Simulation summary

Within optB88-vdW, LiAuO (space group C2/c) (at 2.5 GPa) is found to have a volume of 13.2 Å³/atom.
Within r2SCAN, a 2D form of bismuth(III) telluride (Bi₂Te₃) is found to have an effective mass of electrons of 0.11 m0.
tetragonal NbTiO₄ (space group I4̄m2, tetragonal) was studied in BLYP, where its magnetic moment per atom equals 0.11 μB/atom.
Within LDA, monoclinic GaAl₅P₆ (space group Cm, monoclinic) (uniaxially strained by -2.4% along [010], zero transverse strain) is found to have a hole effective mass (harmonic mean over directions) of 0.310 m0.
Within r2SCAN, cubic BeY₃PS₄ (space group P4̄3m, cubic) is found to have a theoretical Eg (direct) of 2.003 eV.
Within HSE06@PBE, rhombohedral ordered Cd₀.₅Hg₀.₅S (space group R3m, rhombohedral) is found to have a theoretical band gap Eg of 1.03 eV.
cubic BaSnN₃ (space group Pm3̄m, cubic) (pressurized to 3 GPa) was studied in PBE, where its near-Fermi-level density of states (DOS, window half-width ≈ 0.2 eV) equals 1.153 states/eV per atom.
rutile-type rhenium dioxide was studied in MS2, where its near-Fermi-level density of states (DOS, window half-width ≈ 0.2 eV) equals 0.627 states/eV per atom.
Within r2SCAN, tetragonal YSc₂AlN₄ (space group I4/mmm, tetragonal) is found to have a hole effective mass (harmonic mean over directions) of 0.392 m0.
tetragonal RbMg₂AsSe (space group I4̄m2, tetragonal) (-0.5% (001) biaxial strain) was studied in PBEsol+D3, where its volume equals 31.4 Å³/atom.
orthorhombic K₂LiVS₄ (space group Fddd, orthorhombic) was studied in LDA, where its volume equals 23.1 Å³/atom.
Sr2Mn2O5 (space group Pbam) was studied in PBE+U, where its volume equals 13.3 Å³/atom. As measured, it has a volume of 12.58 Å³/atom (diffraction).
trigonal InAl₂As₃ (space group P3m1, trigonal) was studied in revPBE+D3, where its volume equals 25.1 Å³/atom.
rhombohedral SnGeBi₂Te₅ (space group R3m, rhombohedral) (-1.2% (0001) biaxial strain) was studied in rev-vdW-DF2, where its unit cell dimension a equals 4.299 Å, its unit-cell parameter c equals 55.06 Å, its ρ equals 7.049 g/cm^3, its average distance from each atom to its closest neighbor equals 3.019 Å, its shortest Te nearest-neighbour distance equals 2.864 Å and its longest Te bond length in the first coordination shell equals 3.289 Å.
Within PBE+D3(BJ), monoclinic GaAl₂B₃N₆ (space group Cm, monoclinic) (uniaxially strained by +1.5% along [010], zero transverse strain) is found to have an average distance from each atom to its closest neighbor of 1.617 Å, a shortest B nearest-neighbour distance of 1.448 Å and a longest B bond length in the first coordination shell of 1.571 Å.
Within rigid-ion Morse (force field), monoclinic ordered Mg₀.₅Zn₀.₅O (space group Cm, monoclinic) is found to have a volume of 11.8 Å³/atom.